Formula	Symmetry	System	Functional	Result	experiment
Pb5Se3Te2	Immm	-	HSE	calculated max. energy gap near E_F 0.783 eV; calculated energy gap between occupied and unoccupied states 0.783 eV	-
Ga3NP2	Imm2	Se dopant on a P site, 1/10 substitution	HSE	calculated max. energy gap near E_F 1.052 eV; calculated energy gap between occupied and unoccupied states 0.000 eV	-
KPbP(11-20) slab	P63mc	slab thickness = 6.2 Å	HISS	ionization potential 3.9 eV	-
SrP3	C2/m	-	GGA-PBEsol	calculated energy gap between occupied and unoccupied states 0.157 eV	-
Li3AgGa2Al3	P-62m	-	r²SCAN	DOS within ~0.4 eV of E_F 0.266 states/eV per atom	-
Sr2MgZnBi4	C2	neutral Mg vacancy defect, 32-atom simulation cell	r²SCAN	mean outward displacement of first-shell atoms from the defect site -0.090 Å; maximum host-atom displacement 0.218 Å	-
NiSbS	P213	-	GGA-PBEsol	calculated band-gap energy 0.0 eV	band gap = 0 eV (metallic, no gap)
CrCo2(0 0 1) slab	Cmcm	slab thickness = 7.8 Å	MEAM (force field)	E_surf 1.8 J/m^2	-
antiferrodistortive strontium titanate	-	Ba dopant on a Sr site, 1/8 substitution	r²SCAN	lattice constant a 5.549 Å; cell parameter along the c axis 7.849 Å; average distance from the impurity site to the 12 nearest atoms 2.809 Å; ΔV/V (per-atom volumes) 0.899 %	-
Co2AsO4Cl	P21/m	Ge dopant on an As site, 1/4 substitution	r2SCAN+rVV10	calculated max. energy gap near E_F 0.940 eV; calculated energy gap between occupied and unoccupied states 0.000 eV	-
Sr2YSbO6	R-3	-	vdW-DF-cx	calculated max. energy gap near E_F 4.016 eV; calculated energy gap between occupied and unoccupied states 4.016 eV	-
Ag3Sn2Sb2	P-1	-	GGA-PBEsol	calculated band-gap energy 0.0 eV	-